SrCa3Zn2N4 [Amm2]; LDA (remark: doubtful); hole effective mass (harmonic mean over directions) 0.760 m0
InAl4N5 [R-3m], -1.5% biaxial strain parallel to (0001); mBJ; calculated direct band gap 4.190 eV; vs lab value: Al0.8In0.2N (alloy, P63mc): band gap 4.24 eV (film, along c, 300 K, spectroscopic ellipsometry)